tetragonal Co$_{6}$FeMn (P4/mmm, No. 123); DFT (PBEsol) (remark: doubtful); DOS near E$_{F}$ (about ±0.2 eV): 1.484 states/eV per atom; spin polarization around the Fermi energy: -16.38 %; maximum local spin moment: 2.557 Bohr magnetons
tetragonal ZnCo$_{6}$GeC$_{2}$ (P4/mmm, No. 123), +1.6% isotropic strain within the (001) plane; DFT (r2SCAN) (remark: doubtful); DOS near E$_{F}$ (about ±0.2 eV): 0.614 states/eV per atom
trigonal AlGaNAs (P3m1, No. 156), +2% isotropic strain within the (0001) plane; DFT (PBE); DOS near E$_{F}$ (about ±0.2 eV): 0.134 states/eV per atom; E(ε) − E(0): 6.891 meV/atom; average in-plane stress (tensile positive): 3.108 GPa
face-centered cubic Au; DFT-LDA; DOS near E$_{F}$ (about ±0.2 eV): 0.280 states/eV per atom; mean magnitude of the group velocity on the Fermi surface: 13.46 10⁵ m/s; Hill shear modulus: 25.57 GPa; E$_{VRH}$: 73.53 GPa; C$_{11}$: 215.4 GPa; C$_{12}$: 187.4 GPa; vs measured: shear modulus 28.5 GPa (polycrystal, hard-drawn), Young's modulus 80 GPa (fcc, 298 K), C11 196 GPa (single crystal), C12 162.98 GPa (single crystal, 296.5 K)
tetragonal Ni$_{3}$Pd$_{3}$FeMn (P$\bar{4}$m2, No. 115), +2% (001) biaxial strain, out-of-plane dimension fixed; DFT (PBEsol); DOS near E$_{F}$ (about ±0.2 eV): 0.696 states/eV per atom; spin polarization around the Fermi energy: -44.20 %; maximum local spin moment: 3.755 Bohr magnetons; E(ε) − E(0): 12.24 meV/atom; average in-plane stress (tensile positive): 7.630 GPa
hexagonal Pt$_{2}$Ge (P6$_{3}$/mmc, No. 194); DFT (PBEsol); DOS near E$_{F}$ (about ±0.2 eV): 0.530 states/eV per atom
cubic VSrO$_{3}$, -0.5% isotropic strain within the (111) plane; PW91; DOS near E$_{F}$ (about ±0.2 eV): 0.314 states/eV per atom; maximum local spin moment: 0.000 Bohr magnetons
tetragonal Al$_{2}$CoNb (I$\bar{4}$m2, No. 119); revPBE; DOS near E$_{F}$ (about ±0.2 eV): 0.799 states/eV per atom; mean magnitude of the group velocity on the Fermi surface: 2.554 10⁵ m/s
rhombohedral HgPbSe$_{2}$ (R$\bar{3}$m, No. 166); LDA (VWN) (remark: doubtful); DOS near E$_{F}$ (about ±0.2 eV): 0.198 states/eV per atom
tetragonal ordered FeSe$_{0.25}$Te$_{0.75}$ (P4mm, No. 99); PBE+D3(BJ); DOS near E$_{F}$ (about ±0.2 eV): 0.665 states/eV per atom; spin polarization around the Fermi energy: 20.35 %; maximum local spin moment: 2.013 Bohr magnetons
NbRu (P4/mmm), +2.4% uniaxial strain along [110]; DFT (r2SCAN); DOS near E$_{F}$ (about ±0.2 eV): 1.071 states/eV per atom; mean magnitude of the group velocity on the Fermi surface: 4.866 10⁵ m/s
rhombohedral PtRh (R$\bar{3}$m, No. 166), +0.8% isotropic strain within the (0001) plane; DFT (r2SCAN); DOS near E$_{F}$ (about ±0.2 eV): 1.632 states/eV per atom; mean magnitude of the group velocity on the Fermi surface: 4.378 10⁵ m/s; E(ε) − E(0): 2.356 meV/atom; average in-plane stress (tensile positive): 3.513 GPa
tetragonal Sn$_{2}$Ag$_{3}$Ni$_{3}$ (P4mm, No. 99), sheared by +4.5% between the [110] and [001] axes; DFT (r2SCAN); DOS near E$_{F}$ (about ±0.2 eV): 0.542 states/eV per atom
hexagonal PdCo (P$\bar{6}$m2, No. 187); revTPSS; DOS near E$_{F}$ (about ±0.2 eV): 0.954 states/eV per atom; mean magnitude of the group velocity on the Fermi surface: 3.539 10⁵ m/s; spin polarization around the Fermi energy: -71.66 %; maximum local spin moment: 1.930 Bohr magnetons; vs measured: PdCo (alloy, Fm-3m): ordered moment 2 μB (for Co, neutron diffuse scattering)
monoclinic ordered In$_{0.5}$Ga$_{0.5}$Sb (Cm, No. 8); DFT (PBEsol); DOS near E$_{F}$ (about ±0.2 eV): 0.404 states/eV per atom; mean magnitude of the group velocity on the Fermi surface: 8.991 10⁵ m/s
tetragonal Zr$_{3}$Hf$_{2}$CN$_{4}$ (I4mm, No. 107), uniaxially strained by +2% along [110]; revTPSS; DOS near E$_{F}$ (about ±0.2 eV): 0.304 states/eV per atom